[PBE+U] Rb6NiO4 [P63mc]: volume = 22.5 Å³ per atom
[SCAN] Li2SrGa2 [I4/mmm], +3% biaxial strain in the (001) plane, other dimensions held: density of states within about 0.2 eV of the Fermi level = 0.302 states/eV per atom, energy relative to the unstrained cell = 7.527 meV/atom, mean in-plane stress, positive in tension = 1.870 GPa
[DFT-r2SCAN] MgCdZnO3 (magnesium cadmium zinc oxide) [P3m1]: calculated smallest direct gap = 0.430 eV
[DFT-PBE] ZnTiH6 [Imma]: formation energy = 0.19 eV per atom
[SevenNet-l3i5 (machine-learned potential)] Bi3TiAl2O9 (bismuth titanium aluminum oxide) [P4/mmm] (remark: without LO-TO splitting): highest zone-center phonon = 697 cm⁻¹
[HSE06@PBE] tetragonal GeO2: calculated band gap = 3.42 eV; vs measured: band gap 4.68 eV (rutile)
[rev-vdW-DF2] h-BN [P63/mmc], +2% biaxial strain in the (0001) plane: mean in-plane stress, positive in tension = 19.58 GPa
[DFT-PBEsol] ordered Sn0.25Si1.75GeC [P3m1], under 20 GPa pressure (remark: doubtful: the cells may differ in a second way, such as a distortion that only some of them made, so their differences needn't come from the stated change): change in volume = -14.95 %
[GW (G0W0@PBEsol)] Ruddlesden-Popper Sr2TiO4, (100) plane strained biaxially by +1.5%: calculated band gap = 3.93 eV; vs measured: unstrained Sr2TiO4 (I4/mmm): band gap 3.52 eV (powder, 295 K, diffuse reflectance)
[PW91] In2AlN3 (indium aluminum nitride) [Imm2]: electron effective mass = 0.10 electron masses
[DFT-PBE] Co4SnP [P-6m2], at 4 GPa: change in volume = -2.114 %
[PET-OMat-S (machine-learned potential)] GdRhIn5 [P4/mmm]: volume = 23.7 Å³ per atom
[PBE0] B6PN5 [P31m]: calculated smallest direct gap = 5.487 eV
[DFT-PBE] Al3PAsSb [P3m1], on the lattice of Ga3PAsSb: calculated band gap = 0.58 eV
[DFT (LDA)] Sr2FeI6 (strontium iron iodide) [Fm-3m]: lattice constant a = 10.44 Å, density = 5.803 g/cm³, mean distance to the nearest neighbour = 2.791 Å, shortest distance from I to its first shell of neighbours = 2.534 Å, longest distance from I to its first shell of neighbours = 2.534 Å
[PBE+D3(BJ)] WMoC2O2 [Cm]: formation energy = -0.22 eV per atom
[DFT-PBE] CaCdZnSb2 [P3m1] (remark: doubtful): density of states within about 0.2 eV of the Fermi level = 0.035 states/eV per atom
[PET-MAD-S 1.6 (machine-learned potential)] Li-Pd-Al compound Li2PdAl [F-43m], in the unit cell of Li2AgAl: lowest optical phonon at the zone centre (negative if imaginary) = 154.8 cm⁻¹
[MACE-MPA-0 (machine-learned potential)] MgScAlO4 (magnesium scandium aluminum oxide) [R3m], (0001) plane strained biaxially by +1%: energy relative to the unstrained cell = 2.051 meV/atom, mean in-plane stress, positive in tension = 2.909 GPa
[PET-MAD-S 1.6+D3(BJ) (machine-learned potential)] wurtzite ZnS [P6_3mc]: volume = 19.3 Å³ per atom; vs measured: volume 19.81 Å³/atom (diffraction)
[DFT-PBE] PbMg5Se6 (lead magnesium selenide) [P3m1]: density = 3.856 g/cm³, mean distance to the nearest neighbour = 2.625 Å, lattice constant a = 4.295 Å, lattice constant c = 21.64 Å, mean distance from the Mg site to its 4 nearest neighbours = 2.604 Å
[RPBE] TaNb2N3 (tantalum niobium nitride) [I4/mmm] (remark: doubtful: it includes the strain energy of another functional's geometry): formation energy = -0.95 eV per atom
[optB88-vdW] Al3Ge2 (aluminum germanide) [P4/mbm] (remark: doubtful): density of states within about 0.2 eV of the Fermi level = 0.431 states/eV per atom
[DFT-PBEsol] Ge2SiN4 [R3m]: volume = 9.4 Å³ per atom
[DFT-r2SCAN] Mn3GaN (manganese gallium nitride) [Pm-3m], non-spin-polarized (remark: doubtful: it includes the strain energy of another functional's geometry): energy relative to the ferromagnetic start = 272.3 meV per Mn atom
[MACE-MPA-0 (machine-learned potential)] CaSn2CdO4 (calcium tin cadmium oxide) [Pm]: lowest optical phonon at the zone centre (negative if imaginary) = 53.36 cm⁻¹
[PET-OMat-S (machine-learned potential)] MnFe [Pm-3m]: longitudinal speed of sound in a polycrystal = 6.288 km/s, transverse speed of sound in a polycrystal = 3.115 km/s, elastic Debye temperature = 466.9 K
[PET-MAD-S 1.6 (machine-learned potential)] ordered W0.5Mo0.5Te2, nanosheet, biaxially strained in plane by +2.4% (remark: without LO-TO splitting): highest zone-center phonon = 273 cm⁻¹
[PBEsol+D3] K2SrH2Br2 [P4/mmm], under 4 GPa pressure: volume = 25.2 Å³ per atom
[DFT-r2SCAN] YAu2Tl [Fm-3m]: density = 13.06 g/cm³, mean distance to the nearest neighbour = 3.050 Å, lattice constant a = 7.044 Å, mean distance from the Tl site to its 8 nearest neighbours = 3.050 Å
[DFT-r2SCAN] KScNb2O6 (potassium scandium niobium oxide) [P4/mmm] (remark: without LO-TO splitting): highest zone-center phonon = 787 cm⁻¹
[mBJ] H-LaBO3, uniaxial strain ∥ [001]: +1%: calculated smallest direct gap = 4.303 eV